Simulation summary

When an ultrathin sheet of BiSbO$_{2}$Br$_{2}$ is calculated with r2SCAN, the electron affinity is 4.86 eV.
When As incorporated on the Te sublattice (As$_\text{Te}$) (site 2 of 3) in Sn$_{3}$GeTe$_{4}$ in Cm (12.5% arsenic-substituted, +1.2% equibiaxial strain in (10-10) ∥ cubic {211}) is calculated with PBEsol, the calculated gap between filled and empty levels is 0.000 eV.
We ran PBEsol on the (11-20) face of CoAl intermetallic in R-3m (9.4 Å slab) and found that its mean distance to the nearest neighbour is 2.427 Å, its distance between the film's outermost nuclei is 8.233 Å and its shortest distance between two atoms is 2.327 Å.
When a neutral Ba vacancy defect (Vac$_\text{Ba}$) in Ba$_{2}$TiSnO$_{6}$ (barium titanium tin oxide) in Fm-3m (30 atoms/cell) is calculated with LDA (remark: doubtful: the moment doesn't fit the electron count, so bands are partly filled on this k-mesh), the net spin moment of the cell is 0.823 μB and the largest spin moment on one atom is 0.061 μB.
When the (001) face of Sr$_{2}$CuO$_{4}$ (strontium copper oxide) in I4/mmm (18.3 Å slab) is calculated with PBEsol+D3, the work function is 3.78 eV.
When alpha-TiCl$_{3}$ in R-3 is calculated with PBE+D3(BJ), the volume is 22.3 Å³ per atom. Measurements on TiCl3 (R-3) find a volume of 24.04 Å³/atom (diffraction).
We ran PBEsol on Ge incorporated on the As sublattice (Ge$_\text{As}$) (site 5 of 5) in Ba$_{7}$Ga$_{4}$As$_{9}$ (barium gallium arsenide) in Pmmn (substitution level 1/18) and found that its lattice constant a is 10.15 Å, its lattice constant b is 16.97 Å, its lattice constant c is 6.672 Å, its mean distance from the doped site to its 2 nearest neighbours is 2.468 Å and its change in volume per atom is 0.066 %.
We ran r2SCAN on a neutral Zr vacancy defect (Vac$_\text{Zr}$) in Sr$_{2}$ZrTiO$_{6}$ (strontium zirconium titanium oxide) in I4/m (40 atoms/cell) and found that its mean outward shift of the defect site's first shell of neighbours is 0.033 Å and its largest shift of a host atom is 0.551 Å.